Calculated properties

According to PBE+D3(BJ), NbMo3S4Se4 (P3m1) has a density of states within about 0.4 eV of the Fermi level of 0.214 states/eV per atom.

According to r²SCAN, In2GaAlP4 (P-4m2) has a lattice constant a of 4.008 Å, a lattice constant c of 11.40 Å, a density of 4.083 g/cm³, a mean distance to the nearest neighbour of 2.424 Å, a shortest distance from P to its first shell of neighbours of 2.386 Å and a longest distance from P to its first shell of neighbours of 2.535 Å.

According to RPBE, MgCAg3 (Pm-3m) has a density of states within about 0.2 eV of the Fermi level of 0.201 states/eV per atom.

According to PBEsol, fct CoPt (AFM stacking of FM (100) layers) has a density of states within about 0.4 eV of the Fermi level of 1.545 states/eV per atom, a largest spin moment on one atom of 1.641 μB and an energy relative to the ferromagnetic start of 97.40 meV per Co atom. Experimentally, CoPt (P4/mmm) has an ordered moment of 1.7 μB (for Co, on a powder).

According to PBE, SiPb (I-4m2) has a calculated band gap of 0.00 eV.

According to rSCAN, NbMoN2 (P-6m2) (pressure: 10 GPa) has a calculated band gap of 0.00 eV.

At the PET-MAD-S 1.6 (machine-learned potential) level, ordered In0.6Ga0.4P (I-4m2) (+1.2% uniaxial deformation along [100]) shows an energy relative to the unstrained cell of 1.072 meV/atom and a uniaxial stress, positive in tension of 1.218 GPa.

At the PBEsol level, CoNi4Si10 (Immm) (+2.4% biaxial strain in the (001) plane) shows a longest distance from Si to its first shell of neighbours of 2.368 Å and a strain normal to the (001) plane of -1.882 %.

According to PBEsol, Sc6GaTe2 (P-62m) has a formation energy of -0.77 eV/atom.

According to PET-OMAD-S (machine-learned potential), cubic perovskite lead titanium oxide has an elastic Debye temperature of 479.1 K. Experiment gives PbTiO3 (P4mm) a Debye temperature of 337 K (polycrystal, calorimetric, specific heat).

At the PBE level, CaTi2SnO6 (Fm-3m) shows a mean electron effective mass of 0.60 m_e.

At the LDA level, alpha-tungstic oxide (P4/nmm) shows a volume of 13.6 Å³/atom. In experiments on it, the volume is 13.83 Å³/atom (diffraction).